{"formula": "TaNbO5", "sg": "Pm", "xc": "PBE", "remark": "doubtful", "directionally averaged hole effective mass (harmonic mean) [mₑ]": 2.242}
{"formula": "HfTi4S3Se7", "sg": "P3m1", "case": "biaxial ε∥ = +1.2%, (0001) plane", "xc": "PBE+D3(BJ)", "volume per atom [Å^3/atom]": 20.8}
{"formula": "SnGe3Si2N8", "sg": "Imm2", "case": "biaxial ε∥ = +2%, (001) plane", "xc": "PBEsol", "cell parameter a [Å]": 5.912, "lattice parameter b [Å]": 5.955, "lattice parameter c [Å]": 8.079, "volumetric mass density [g cm⁻³]": 5.895, "average nearest-neighbour interatomic distance [Å]": 1.924, "shortest bond length from Si to its first coordination sphere [Å]": 1.863}
{"formula": "TlO4Cl", "sg": "F-43m", "case": "biaxial ε∥ = +1.5%, (001) plane", "xc": "PBE", "electron effective mass m* [mₑ]": 0.81}
{"formula": "HgNbSeS2", "case": "2D sheet", "xc": "HSE06@PBE", "calculated band-gap energy [eV]": 2.25}
{"formula": "GaB5N3P3", "sg": "P3m1", "xc": "rev-vdW-DF2", "volumetric mass density [g cm⁻³]": 3.215, "average nearest-neighbour interatomic distance [Å]": 1.781, "cell parameter a [Å]": 2.982, "lattice parameter c [Å]": 17.34, "average distance from the Ga site to its 3 nearest neighbors [Å]": 1.964}
{"formula": "W3MoS7Te", "case": "2D sheet, in-plane strain: -2.4%, biaxial", "xc": "GFN1-xTB (tight binding)", "calculated band-gap energy [eV]": 1.68}
{"formula": "MnPt2Pd9", "sg": "P-3m1", "case": "in the MnPt2Ni9 lattice", "xc": "PBEsol", "remark": "doubtful", "DOS within ~0.4 eV of EF [states/eV per atom]": 1.046, "spin polarization around the Fermi energy [%]": 10.65}
{"formula": "tungsten(IV) selenide (WSe2)", "case": "2D sheet", "xc": "PBE0@PBE", "E_vac − E_VBM [eV]": 5.64}
{"formula": "ordered Ge0.5Si2.5N4", "sg": "R-3m", "xc": "HSE06@PBE", "calculated lowest direct band-gap energy E_dir [eV]": 3.708}
{"formula": "HgSbSe2", "sg": "R-3m", "xc": "PBE", "volume per atom [Å^3/atom]": 26.6}
{"formula": "MgSnS2", "sg": "P4/mmm", "case": "on the lattice of MgPbS2", "xc": "r2SCAN", "DOS within ~0.2 eV of EF [states/eV per atom]": 0.026}
{"formula": "ordered Al0.75In0.25N", "sg": "Pm-3m", "case": "uniaxial ε_[110] = -3%, ε⊥ = 0", "xc": "SCAN", "remark": "doubtful", "directionally averaged hole effective mass (harmonic mean) [mₑ]": 0.411}
{"formula": "aluminium (Al)", "sg": "Fm-3m", "xc": "vdW-DF-cx", "volume per atom [Å^3/atom]": 16.3, "measured": "volume = 16.41 Å³/atom (diffraction)"}
{"formula": "PtCo2Ni", "sg": "P4/mmm", "xc": "SCAN", "magnetic moment per atom [μ_B/atom]": 1.32}
{"formula": "erbium orthoniobate (ErNbO4)", "sg": "I-4m2", "case": "biaxial ε∥ = +2%, (001) plane", "xc": "PBEsol", "spin polarization around the Fermi energy [%]": -100, "largest local magnetic moment (spin contribution) [μB]": 2.854, "strain energy [meV/atom]": 9.423, "⟨σ∥⟩ (tension positive) [GPa]": 5.178}
{"formula": "SrZrO2Br2", "sg": "P4mm", "xc": "PBE+D3(BJ)", "volume per atom [Å^3/atom]": 20.2}
{"formula": "EuSnN2", "sg": "P3m1", "case": "biaxial ε∥ = +1.6%, (0001) plane", "xc": "PBEsol", "calculated band-gap energy [eV]": 0.00}
{"formula": "sodium lanthanum titanate (NaLaTi2O6)", "sg": "P4/mmm", "case": "in the NaLaZr2O6 lattice", "xc": "r2SCAN", "remark": "doubtful", "electron effective mass m* [mₑ]": 0.79}
{"formula": "LiZn3", "sg": "P6_3/mmc", "xc": "PET-OMat-S (machine-learned potential)", "formation enthalpy [eV atom⁻¹]": -0.17}
{"formula": "Ti4MoCAs4", "sg": "P3m1", "xc": "PBEsol", "volume per atom [Å^3/atom]": 14.9}
{"formula": "CoFe", "sg": "P-3m1", "case": "biaxial ε∥ = -0.5%, (10-10) plane", "xc": "EAM (force field)", "volume per atom [Å^3/atom]": 11.3, "measured": "unstrained CoFe (Pm-3m): volume = 11.66 Å³/atom (diffraction)"}
{"formula": "CGSe (CuGaSe2)", "sg": "P3m1", "xc": "LDA", "remark": "doubtful: it includes the strain energy of another functional's geometry", "formation enthalpy [eV atom⁻¹]": -0.29, "measured": "CuGaSe2 (I-42d): formation enthalpy = -316.6 kJ/mol"}
{"formula": "Mg2NiNb2O8", "sg": "C2/c", "xc": "PBE+U", "cell parameter a [Å]": 19.04, "lattice parameter b [Å]": 5.997, "lattice parameter c [Å]": 5.178, "conventional unit-cell parameter β [°]": 90.60}
{"formula": "CsRbClI", "sg": "P4mm", "case": "biaxial ε∥ = -3.6%, (001) plane", "xc": "r2SCAN", "remark": "doubtful", "directionally averaged hole effective mass (harmonic mean) [mₑ]": 1.218}
{"formula": "Ni2PI", "sg": "Pmn21", "xc": "SevenNet-l3i5 (machine-learned potential)", "GH [GPa]": 18.26, "Young's modulus (Voigt–Reuss–Hill average) [GPa]": 50.57, "Voigt-Reuss-Hill Poisson ratio ν_VRH": 0.385, "speed of sound (longitudinal, polycrystalline) [km/s]": 3.939, "polycrystalline transverse sound velocity [km/s]": 1.704, "Debye temperature from elastic wave velocities [K]": 218.0}
{"formula": "CoAg", "sg": "P-6m2", "xc": "PBEsol", "cell parameter a [Å]": 2.669, "lattice parameter c [Å]": 4.470, "volumetric mass density [g cm⁻³]": 10.05, "average nearest-neighbour interatomic distance [Å]": 2.669}
{"formula": "GaAlP2", "sg": "P-4m2", "case": "-1% biaxial strain in the (001) plane", "xc": "SevenNet-l3i5 (machine-learned potential)", "strain energy [meV/atom]": 1.416, "⟨σ∥⟩ (tension positive) [GPa]": -1.097}
{"formula": "LuSc3O6", "sg": "R3", "xc": "MACE-MPA-0 (machine-learned potential)", "formation enthalpy [eV atom⁻¹]": -3.71}
{"formula": "Li3Ga3NbO8", "sg": "R-3m", "xc": "MACE-MPA-0 (machine-learned potential)", "remark": "without LO-TO splitting", "maximum zone-center phonon frequency (no LO-TO splitting) [cm^-1]": 599}
{"formula": "Tl3ClBr2", "sg": "P-6m2", "xc": "PBE", "volume per atom [Å^3/atom]": 37.3}
{"formula": "lead(II) titanate (PbTiO3)", "sg": "Amm2", "case": "+2% biaxial strain parallel to (001), zero out-of-plane strain", "xc": "PBE0", "calculated band-gap energy [eV]": 4.30}